Measurements on NiS2 (Pa-3) find a volume of 15.32 Å³/atom (295 K, diffraction). NiS2 (P-3m1, No. 164) was studied in rVV10, where its volume per atom equals 16.2 Å^3/atom.
Sc2SbAsO6 (R3m) (-0.8% biaxial strain in the (10-10) plane) was studied in PBEsol, where its volume per atom equals 14.3 Å^3/atom.
GaB3N2P2 (Imm2, No. 44) was studied in rev-vdW-DF2, where its average electron effective mass equals 0.62 m_0.
Within OFR2, AgAuZr2 (Pmmm, No. 47) (lattice fixed to that of Zr2AuZn) is found to have a density of states within about 0.2 eV of the Fermi energy of 0.950 states/eV per atom and an average band velocity magnitude at EF of 4.653 10⁵ m/s.